First-principles data

Formula & Symmetry & Case & experiment & Method & Remark & Result \\
\hline
ZrWNb$_2$ & Fm-3m & - & - & r2SCAN & - & density 10.51 g/cm³; mean distance to the nearest neighbour 2.871 Å; lattice constant a 6.630 Å; mean distance from the Nb site to its 8 nearest neighbours 2.871 Å \\
MoGeO$_2$ & C2/m & - & - & rVV10 & - & energy of formation -1.36 eV per atom \\
Pd$_5$Au & P4/mmm & - & - & HSE06 & doubtful: it relaxed to a cell whose proportions differ from the given one's by over 8% & lowest optical phonon at the zone centre (negative if imaginary) 54.41 cm⁻¹ \\
InRhF$_6$ & R-3 & - & - & rev-vdW-DF2 & - & volume 13.0 Å³ per atom \\
Zr$_2$VFe$_3$ & R-3m & under an applied pressure of 4 GPa & - & PBEsol+DMFT & - & largest lasting moment of a d shell in the paramagnet 0.690 μB; largest instantaneous moment of a d shell 1.942 μB; mass enhancement of the quasiparticles 1.770 \\
CuGa3As2Se2 & P-4m2 & - & - & PBEsol & - & volume 22.1 Å³ per atom \\
CdIn$_2$GeAs$_4$ & I-42m & - & - & B1WC & - & volume 26.0 Å³ per atom \\
ordered Cd$_{0.5}$Hg$_{0.5}$Se & P3m1 & - & - & r2SCAN & - & energy of formation -0.50 eV per atom \\
AlAsO$_4$ & P2$_1$ & - & - & HSE06 & - & theoretical band gap 6.29 eV \\
hexagonal LiO & P6$_3$/mmc & - & optical gap 3.0 eV (powder, 295 K, UV/Vis diffuse reflectance) & LDA & - & theoretical band gap 2.04 eV \\
InGa$_2$AsSb$_2$ & I-4m2 & - & - & PET-MAD-S 1.6 (machine-learned potential) & - & lowest optical phonon at the zone centre (negative if imaginary) 46.67 cm⁻¹; mean lattice thermal conductivity at 300 K 10.96 W/(m K); lattice thermal conductivity across the c axis at 300 K 12.39 W/(m K); mean lattice thermal conductivity at 300 K with a single isotope of each element 11.07 W/(m K) \\
HfZr2 & P-62m & - & - & PBEsol & - & volume 22.2 Å³ per atom \\
β-InSe & - & ε_[1-100] = +1%, uniaxial & unstrained InSe (P63/mmc): a = 4, c = 16.62 Å (powder, X-ray diffraction); unstrained InSe (hexagonal, P63/mmc): density 5.55 g/cm³ & HSE06+D3 & - & lattice constant a 4.055 Å; lattice constant c 17.18 Å; density 5.297 g/cm³; mean distance to the nearest neighbour 2.641 Å; shortest distance from In to its first shell of neighbours 2.641 Å; longest distance from In to its first shell of neighbours 2.790 Å \\
Bi2O2Te & I4/mmm & +1.6% biaxial strain in the (001) plane, other dimensions held & - & r2SCAN & without LO-TO splitting & top optical phonon 368 cm⁻¹ \\
ordered Mg$_{0.25}$Cd$_{0.75}$Se$_{0.25}$Te$_{0.75}$ & P3m1 & - & - & TASK & - & theoretical band gap 1.84 eV \\
InAuNiSn & P3m1 & +0.75% (11-20) biaxial strain & - & r2SCAN & doubtful & energy relative to the unstrained cell 0.805 meV/atom \\
SrAgPdSi$_2$ & I-4m2 & - & - & SevenNet-l3i5 (machine-learned potential) & - & lowest optical phonon at the zone centre (negative if imaginary) 85.56 cm⁻¹ \\
SrAuIn$_2$Ge & I4mm & ε_[110] = +1%, uniaxial & - & r²SCAN+SOC & - & density of states within about 0.2 eV of the Fermi level 0.240 states/eV per atom; energy relative to the unstrained cell 0.591 meV/atom; uniaxial stress, positive in tension 0.751 GPa \\
Cs$_3$AuCl$_2$ & I4/mmm & - & - & PBEsol+D3 & - & lowest optical phonon at the zone centre (negative if imaginary) 21.18 cm⁻¹ \\
α-MgCl$_2$ & - & shear strain of +5.4% between the [1-100] and [11-20] directions & - & PBEsol+D3(BJ) & - & lowest optical phonon at the zone centre (negative if imaginary) 158.8 cm⁻¹ \\
ordered Al$_{0.5}$Ga$_{0.5}$ & R-3m & - & - & PET-OMat-S (machine-learned potential) & - & volume 17.6 Å³ per atom \\
Er$_2$SbSe & R-3m & - & - & PET-OMat-S (machine-learned potential) & without LO-TO splitting & top optical phonon 160 cm⁻¹ \\
ordered In$_{0.5}$Ga$_{0.375}$Al$_{0.125}$P & P-4m2 & - & - & r2SCAN & - & density 4.272 g/cm³; mean distance to the nearest neighbour 2.426 Å; lattice constant a 4.008 Å; lattice constant c 22.83 Å; mean distance from the P site to its 4 nearest neighbours 2.462 Å \\
ordered LaGaTe$_{0.5}$Se$_{1.5}$ & Pm & - & - & HSE06 & - & theoretical smallest direct gap 1.506 eV \\